Simulation summary

Within DFT-LDA, the (10-10) surface of ReFe3 in P63/mmc (8.7 Å film) (remark: doubtful: it includes the strain energy of another functional's geometry) is found to have a specific surface energy of 4.2 J/m².
Within r2SCAN meta-GGA, a (110)-oriented zincblende aluminum monophosphide surface (7.7 Å thick film) is found to have a mean distance to the closest neighbouring atom of 2.326 angstrom, a vertical distance between the film's topmost and bottommost nuclei of 6.158 angstrom and a smallest interatomic separation of 2.313 angstrom.
Within DFT (PBEsol), the neutral Vac_Ge defect (site 1 of 4) in monoclinic ordered Ge0.8Si0.2 in C2/m (30 atoms per supercell) is found to have an average nearest-neighbor outward relaxation at the defect site of -0.365 angstrom and a largest displacement of a host atom of 0.409 angstrom.
monoclinic ordered GaAl0.5In0.5O3 in Cm was studied in HSE06+D3(BJ), where its calculated largest gap near EF equals 3.882 eV and its calculated energy of the lowest unoccupied state relative to the highest occupied state equals 3.882 eV.
Within DFT (PBE), a (10-11)-oriented corundum-type diindium trisulfide surface (8.2 Å thick film) is found to have a mean distance to the closest neighbouring atom of 2.567 angstrom, a vertical distance between the film's topmost and bottommost nuclei of 5.992 angstrom and a smallest interatomic separation of 2.538 angstrom.
a (11-20)-oriented trigonal diyttrium dioxide sulfide surface (5.6 Å thick film) was studied in HSE06@PBE, where its calculated Eg^dir equals 3.302 eV.
An atomically thin sheet of trigonal ZrSeTe in P3m1 (number of layers: 5) was studied in PBE+D3(BJ), where its energy of cleavage equals 0.5 J/m².
Within DFT (PBEsol), Cl substituting for N in TiN in I4/mmm (under -1% of biaxial strain in the (001) plane, 1 in 16) is found to have a unit-cell parameter a of 2.945 angstrom, a cell length c of 4.299 angstrom, a ⟨dNN⟩ (dopant site, 6-fold coordination) of 2.326 angstrom and a ΔV/V (per-atom volumes) of 1.879 %.
The P_Se defect (next to 3 Cd and 1 Mn) in monoclinic CdMnSe2 in Cm (1 in every 16 substituted) was studied in HSE06 hybrid DFT, where its calculated largest gap near EF equals 1.302 eV, its calculated energy of the lowest unoccupied state relative to the highest occupied state equals 0.449 eV, its total spin moment ms of the cell equals 1 μB and its largest atomic spin magnetic moment equals 4.395 μB.
Within rev-vdW-DF2, monoclinic ordered Zr0.5Ti0.5Te2 in P2/m (remark: doubtful: the k-mesh, or the interpolation on it, may be too coarse) is found to have a density of states N(E) averaged over approximately EF ± 0.2 eV of 0.353 states/eV per atom.
Within PET-OMAD-S (machine-learned potential), Be5Zr in P6/mmm is found to have a bulk modulus B0 of 113 GPa.
CaMg2 in P63/mmc was studied in r2SCAN+D4, where its density of states N(E) averaged over approximately EF ± 0.4 eV equals 0.598 states/eV per atom.
Within DFT (PBEsol), zinc-blende CdTe in F-43m is found to have a V/N of 34 Å^3/atom. As measured, it has a volume of 34.01 Å³/atom (diffraction).
orthorhombic Ta3CN2 in Amm2 was studied in DFT (PBE), where its unit-cell parameter a equals 2.934 angstrom, its unit-cell parameter b equals 9.225 angstrom, its cell length c equals 5.217 angstrom, its D_calc equals 13.71 g/cc, its mean distance to the closest neighbouring atom equals 2.101 angstrom and its smallest interatomic separation equals 2.048 angstrom.
Within DFT (PBEsol), orthorhombic Fe3CoIr3In in Pmmm is found to have a magnetization M of 1.6 μ_B/atom.
L10 NiPt in P4/mmm was studied in DFT (PBEsol), where its V/N equals 13 Å^3/atom.
A neutral N interstitial in HfVN2 in P3m1 (under +2.4% of biaxial strain in the (0001) plane, 36-atom cell) was studied in DFT (PBEsol), where its largest displacement of a host atom equals 0.661 angstrom.
The neutral O_i defect in high-temperature tetragonal niobyl phosphate (28 atoms per supercell) was studied in revTPSS, where its calculated largest gap near EF equals 2.131 eV and its calculated energy of the lowest unoccupied state relative to the highest occupied state equals 2.131 eV.
An atomically thin sheet of 2H-vanadium(IV) sulfide (number of layers: 4) was studied in PBE+D3(BJ), where its energy of cleavage equals 0.6 J/m².
trigonal IrAsI in P3m1 was studied in optB88-vdW (remark: without LO-TO splitting), where its highest optical phonon frequency at Γ equals 225 cm-1.
a (010)-oriented monoclinic caustic soda surface (15.2 Å thick film) was studied in PBE+D4, where its electron affinity equals 1.5 eV.
Within LAK, orthorhombic AlCdZr2Ni4In2 in Amm2 (remark: doubtful: it includes the strain energy of another functional's geometry) is found to have a formation energy of -0.2 eV atom⁻¹.
Within DFT (PBEsol), a (100)-oriented orthorhombic SnGeSi surface in Ima2 (8.2 Å film with H-terminated surfaces) is found to have an electron affinity of 3.6 eV.
Within HSE06 hybrid DFT, a (100)-oriented orthorhombic Si3Ge2Sn surface in Imm2 (8.0 Å film with H-terminated surfaces) is found to have a calculated Eg^dir of 1.561 eV.